Calculated properties

When Mg2CdZnO4 (Pm) is calculated with AM05, the calculated band gap is 1.19 eV.

We ran GGA-PBEsol on TiTaGeSi3 (C222, no. 21) (biaxial ε∥ = -1.5%, (010) plane) and found that its calculated band gap is 0.00 eV.

We ran PBEsol0 on Sc2Ge2Te5 (P-3m1, no. 164) and found that its calculated band gap is 1.66 eV.

When BaPbZr2O6 (I4mm, no. 107) (same cell size and shape as BaPbTi2O6) is calculated with GGA-PBE, the calculated band gap is 3.33 eV.

When Pd3TeSe5 (P3m1) (on the lattice of Pt3TeSe5) is calculated with DFT-LDA, the calculated band gap is 0.00 eV.

We ran HSE on BiSbSe3 (C2/m) (remark: doubtful: the step to a band edge, which was taken from another method's bands, may not hold here) and found that its calculated band gap is 0.46 eV.

We ran GGA-PBEsol on PtPdSe4 (P2_1/c, no. 14) (biaxial ε∥ = -3%, (010) plane) and found that its calculated band gap is 0.00 eV.

We ran PBE+D3(BJ) on CdHgSeTe (R3m) and found that its calculated band gap is 0.00 eV.

When GaAl2N3 (P-3m1) is calculated with HSE, the calculated band gap is 3.67 eV. In experiments on GaAl2N3 (alloy, P63mc), the band gap is 4.87 eV (film, optical transmittance and reflectance).

When GeSi7 (Amm2, no. 38) is calculated with r²SCAN, the calculated band gap is 0.69 eV.

When marcasite-type FeSe2 is calculated with HSEsol (remark: doubtful: the step to a band edge, which was taken from another method's bands, may not hold here), the calculated band gap is 1.55 eV. Experiment gives FeSe2 (Pnnm) a band gap of 0.9 eV.

When K2Na2OI2 (I4/mmm, no. 139) (biaxial ε∥ = +1.2%, (001) plane) is calculated with GGA-PBEsol, the calculated band gap is 1.43 eV.

When Cd3SSe2 (Cm, no. 8) (uniaxial strain ∥ [001]: -0.5%) is calculated with GGA-PBEsol, the calculated band gap is 0.63 eV.

When an atomically thin sheet of WMoS2Se2 is calculated with MS2, the calculated band gap is 1.58 eV.

We ran HSE on SnSi9 (I-4m2, no. 119) (same cell size and shape as GeSi9) and found that its calculated band gap is 0.71 eV.

When SnSi3O8 (Immm, no. 71) (biaxial ε∥ = +3%, (010) plane) is calculated with HSE, the calculated band gap is 4.77 eV.